- Ti4Ru4C3N [I4mm]: HISS theoretical E$_g$ 0.00 eV
- SrMg$_2$AsP [P3m1], 1 + 1 superlattice: r2SCAN theoretical E$_g$ 1.71 eV
- AgSbS [Pmn2$_1$], on the lattice of CuSbS: PBEsol theoretical E$_g$ 0.00 eV
- rhombohedral InSe, -1.2% biaxial strain in the (0001) plane: LDA theoretical E$_g$ 0.37 eV [measured: unstrained InSe (R3m): band gap = 1.35 eV (at an unstated temperature, from exciton peaks in transmission)]
- ordered Rb$_{0.5}$Li$_{0.5}$Cl [P4/nmm]: WC theoretical E$_g$ 4.74 eV
- TiNiGe [P-6m2]: MS-B86bl theoretical E$_g$ 0.00 eV
- LiLuPtSn [F$\bar{4}$3m]: r2SCAN+rVV10 theoretical E$_g$ 0.88 eV
- luzonite-type InGa3P4 [P-43m]: PBEsol+D3(BJ) theoretical E$_g$ 1.17 eV
- LiBaP [Cmcm]: LDA theoretical E$_g$ 0.75 eV
- CsNaCdSe$_2$ [I$\bar{4}$m2], on the lattice of CsNaCdS2: PBEsol+D3 theoretical E$_g$ 1.43 eV
- MgAl [Pmmm]: PBEsol theoretical E$_g$ 0.00 eV [measured: MgAl (phase not stated): band gap = 0 eV (metallic, no gap)]
- BaAgI5Br [P1]: HSE12s theoretical E$_g$ 0.00 eV
- WFeCoSi [F$\bar{4}$3m]: PBEsol+DMFT theoretical E$_g$ 0.00 eV
- KAlS2 [R-3m]: HSE06 theoretical E$_g$ 3.74 eV
- MgZnSi2Sb3P [P1], +0.8% uniaxial strain along [001]: DD-r2SCANH theoretical E$_g$ 1.29 eV
- In$_7$P$_6$Sb [R3m]: HISS theoretical E$_g$ 0.36 eV
- CaFAt [P4/nmm]: r2SCAN+D3(BJ)-ATM theoretical E$_g$ 3.75 eV
- orthorhombic tridymite (SiO2) [C2221], +2% biaxial strain in the (100) plane, other dimensions held: GLLB-SC theoretical E$_g$ 9.98 eV [measured: unstrained SiO2 (phase not stated): band gap = 8.6 eV]
- Cu$_3$Pd [R$\bar{3}$m]: HSE12s theoretical E$_g$ 0.00 eV [measured: Cu3Pd (Fm-3m): band gap = 0 eV (a metal, no gap)]
- La$_3$ScS [Pm$\bar{3}$m]: HSE06 theoretical E$_g$ 0.00 eV
- TaMo$_5$ [Cmmm]: HSEsol theoretical E$_g$ 0.00 eV
- Hf$_2$N$_2$Se [Immm]: r2SCAN theoretical E$_g$ 2.40 eV
- Zr$_2$CN [I4$_1$/amd], on the lattice of Ti2CN: HSE06 theoretical E$_g$ 0.00 eV
- CaPdAl6 [P4/mmm], -2.4% biaxial strain in the (001) plane, other dimensions held: HISS theoretical E$_g$ 0.00 eV
- Ge$_2$BiAsTe$_5$ [Cm]: LAK (remark: doubtful: the gap is so narrow that the bands may be crossed or inverted) theoretical E$_g$ 0.10 eV
- CeCuGe [P6$_3$/mmc], +0.8% biaxial strain in the (0001) plane: AM05 theoretical E$_g$ 0.00 eV
- MoCu$_2$ [Fd$\bar{3}$m], on the lattice of MoNi2: HSEsol+SOC theoretical E$_g$ 0.00 eV
- ordered In$_{0.8}$Al$_{0.2}$P [I$\bar{4}$]: r2SCAN theoretical E$_g$ 1.54 eV [measured: In0.8Al0.2P (P63mc): band gap = 1.8 eV (nanostructure, 300 K, broad cathodoluminescence peak assigned to the shell)]
- GaAlNP [R3m], +1% biaxial strain in the (0001) plane, other dimensions held: r2SCAN theoretical E$_g$ 0.00 eV
- c-BN: DD-RSH-CAM theoretical E$_g$ 6.67 eV [measured: band gap = 6.4 eV (zincblende, 300 K, indirect)]
- Ca$_3$In$_2$Al [Cmmm]: HSE06 theoretical E$_g$ 0.00 eV
- AlBNP [Pmc21], +3% biaxial strain in the (100) plane: GW (G₀W₀@r2SCAN) (remark: doubtful: the pseudopotential, basis or grid may have caused an error) theoretical E$_g$ 1.67 eV